Computed values

With LAK, we obtain for the barium chromium niobium sulfide Ba2CrNbS6 (space group Fm-3m) (remark: not the ground state) a calculated VBM–CBM gap of 0.24 eV.
Calculations on fergusonite LaNbO4 (space group C2/c) with DFT (r2SCAN) yield a calculated VBM–CBM gap of 4.30 eV. Experiment gives it a band gap of 4.35 eV (monoclinic fergusonite, powder, UV-vis diffuse reflectance).
With SCAN, we obtain for full-Heusler NbRu2Ga a calculated VBM–CBM gap of 0.00 eV.
Calculations on ordered In0.5Al0.5N (space group R3m) with RS-DDH yield a calculated VBM–CBM gap of 1.84 eV. Measurements on In0.5Al0.5N (alloy, wurtzite, P63mc) find an optical gap of 2.56 eV (film, sputtered on sapphire, degenerate n-type 10^20-10^21 cm-3, Burstein-Moss shifted).
With SOGGA, we obtain for La2PtPdP2 (space group P-6m2) (+2% biaxial strain in the (0001) plane) a calculated VBM–CBM gap of 0.00 eV.
Calculations on Ba6S5Te (space group C2/m) (+6.75% shear strain between [001] and [010]) with hybrid DFT (HSE06) yield a calculated VBM–CBM gap of 2.72 eV.
Calculations on chalcopyrite MgGeSb2 (1.5 GPa) with hybrid DFT (HSE06) yield a calculated VBM–CBM gap of 1.13 eV.
Calculations on the rubidium indium oxide RbInO2 (space group R3m) with mTASK yield a calculated VBM–CBM gap of 4.05 eV.
Calculations on Cs2SF4Cl2 (space group I4/m) with evGW0@r²SCAN yield a calculated VBM–CBM gap of 4.96 eV.
Calculations on In2Al2N3Sb (space group Cm) with HISS+SOC yield a calculated VBM–CBM gap of 0.00 eV.
Calculations on BaSrScNbO6 (space group Cm) ((001) in-plane biaxial strain of +0.5%) with DFT (PBEsol) yield a calculated VBM–CBM gap of 2.92 eV.
With r²SCAN+D3(BJ), we obtain for SbAsTe2Se (space group Cm) a calculated VBM–CBM gap of 0.37 eV.
With optB86b-vdW, we obtain for the tungsten tantalum carbide W3Ta2C5 (space group P-6m2) a calculated VBM–CBM gap of 0.00 eV.
Calculations on TiPt4Al3 intermetallic (space group I4/mmm) (lattice fixed to that of TiRu4Al3) with rVV10 yield a calculated VBM–CBM gap of 0.00 eV.
With LDA+SOC, we obtain for BaMgAg intermetallic (space group I4/mmm) a calculated VBM–CBM gap of 0.00 eV.
With r²SCAN+SOC, we obtain for TiWRhAl3 (space group Amm2) a calculated VBM–CBM gap of 0.00 eV.
With GLLB-SC, we obtain for ordered Ga0.25Al0.75Sb (space group P-43m) a calculated VBM–CBM gap of 0.86 eV.
Calculations on the sodium lithium mercury iodide NaLiHg2I6 (space group Cm) with DFT (r2SCAN) yield a calculated VBM–CBM gap of 1.83 eV.
Calculations on VNiGa intermetallic (space group I4mm) with HSE03 yield a calculated VBM–CBM gap of 0.00 eV.
Calculations on LuSbI6 (space group C2) ((001) in-plane biaxial strain of +2%) with DFT (LDA) yield a calculated VBM–CBM gap of 2.36 eV.
Calculations on the silver barium strontium antimonide Ag2BaSrSb2 (space group P-4m2) with hybrid DFT (HSE06) yield a calculated VBM–CBM gap of 1.16 eV.
Calculations on boron nitride (space group Fmm2) (1 GPa) with DFT (LDA) yield a calculated VBM–CBM gap of 3.12 eV. As measured, BN (phase not stated) at ambient pressure has a band gap of 6.4 eV (300 K, indirect).
Calculations on MgY2Ag intermetallic (space group P4/mmm) with r²SCAN+SOC yield a calculated VBM–CBM gap of 0.00 eV.
With hybrid DFT (HSE06), we obtain for LaAu4In2 intermetallic (space group I4/mmm) a calculated VBM–CBM gap of 0.00 eV.